DFT results

We ran PBEsol on Li2ScBS4 (I-4) (remark: without LO-TO splitting) and found that its maximum zone-center phonon frequency (no LO-TO splitting) is 599 cm⁻¹. When AlNiRuZr (F-43m) is calculated with PET-OMat-S (machine-learned potential) (remark: without LO-TO splitting), the maximum zone-center phonon frequency (no LO-TO splitting) is 273 cm⁻¹. We ran PBEsol on InGa3N3As (Cm) (remark: without LO-TO splitting) and found that its maximum zone-center phonon frequency (no LO-TO splitting) is 601 cm⁻¹. When InBaSiF (P4/nmm) is calculated with r²SCAN (remark: without LO-TO splitting), the maximum zone-center phonon frequency (no LO-TO splitting) is 286 cm⁻¹. We ran r²SCAN on CaCd2Zn2Te5 (R3m) (-0.75% uniaxial strain along [0001]) (remark: without LO-TO splitting) and found that its maximum zone-center phonon frequency (no LO-TO splitting) is 234 cm⁻¹. When AuRbICl (R3m) is calculated with SevenNet-0 (machine-learned potential) (remark: without LO-TO splitting), the maximum zone-center phonon frequency (no LO-TO splitting) is 299 cm⁻¹. When NiY2Si (Amm2) is calculated with r²SCAN (remark: without LO-TO splitting), the maximum zone-center phonon frequency (no LO-TO splitting) is 297 cm⁻¹. We ran PBEsol on CdSiN2 (I-42d) (at 20 GPa) (remark: without LO-TO splitting) and found that its maximum zone-center phonon frequency (no LO-TO splitting) is 999 cm⁻¹. When Cd3ZnS3Se (P3m1) (at 1 GPa) is calculated with r²SCAN (remark: without LO-TO splitting), the maximum zone-center phonon frequency (no LO-TO splitting) is 310 cm⁻¹. We ran r²SCAN on LuRb3Br6 (R-3) (remark: without LO-TO splitting) and found that its maximum zone-center phonon frequency (no LO-TO splitting) is 168 cm⁻¹. We ran rVV10 on fluorine (C2/m) (at 3 GPa) (remark: without LO-TO splitting) and found that its maximum zone-center phonon frequency (no LO-TO splitting) is 890 cm⁻¹. We ran r²SCAN+D3(BJ) on indium monosulfide (R-3m) (-2% biaxial strain in the (0001) plane) (remark: without LO-TO splitting) and found that its maximum zone-center phonon frequency (no LO-TO splitting) is 310 cm⁻¹. In the lab, unstrained InS (Pnnm) shows a highest zone-centre phonon of 317.6 cm⁻¹ (single crystal, 300 K, Raman scattering). When Zn3AuPd2 (P4/mmm) is calculated with vdW-DF3-opt1 (remark: without LO-TO splitting), the maximum zone-center phonon frequency (no LO-TO splitting) is 204 cm⁻¹. We ran r²SCAN on ZrLaN2I (P2_1/m) (at 2 GPa) (remark: without LO-TO splitting) and found that its maximum zone-center phonon frequency (no LO-TO splitting) is 676 cm⁻¹. We ran PBEsol on Ga3CuBa (I4mm) (remark: without LO-TO splitting) and found that its maximum zone-center phonon frequency (no LO-TO splitting) is 176 cm⁻¹. We ran PET-OMat-S (machine-learned potential) on V2CPb (P63/mmc) (remark: without LO-TO splitting) and found that its maximum zone-center phonon frequency (no LO-TO splitting) is 640 cm⁻¹.